DFT results

We ran PBEsol+D3 on zinc-blende CdO and found that its volume is 16.2 Å³/atom. Experimentally, CdO (Fm-3m) has a volume of 12.95 Å³/atom (diffraction).
When ordered In₀.₇₅Ga₀.₂₅P (space group Pmmm, No. 47) (at 3 GPa) is calculated with PBE+D3(BJ), the volume is 19.2 Å³/atom.
We ran PET-OMat-S (machine-learned potential) on Mg₃AsBi (space group Cmme, No. 67) (at 1 GPa) and found that its volume is 26.8 Å³/atom.
When Bi₂O₂Se (space group I4/mmm, No. 139) (+0.8% (001) biaxial strain) is calculated with DFT (PBEsol), the volume is 18.4 Å³/atom. Measurements on unstrained Bi2O2Se (I4/mmm) find a volume of 18.49 Å³/atom (diffraction).
When NaCl-type ZnTe is calculated with PET-OMat-S (machine-learned potential), the volume is 24.2 Å³/atom. In experiments on ZnTe (F-43m), the volume is 28.22 Å³/atom (diffraction).
We ran DFT (PBE) on Nb₃Hf₂CN₄ (space group Immm, No. 71) and found that its volume is 11.4 Å³/atom.
When ZnGa₃ (space group Pm3̄m, No. 221) is calculated with r2SCAN+rVV10, the volume is 16.5 Å³/atom.
When MnBaSb₂ (space group I4/mmm, No. 139) (-0.75% strain applied along the [001] axis) is calculated with DFT (PBEsol), the volume is 28.7 Å³/atom. Measurements on unstrained MnBaSb2 (I4/mmm) find a volume of 31.22 Å³/atom (diffraction).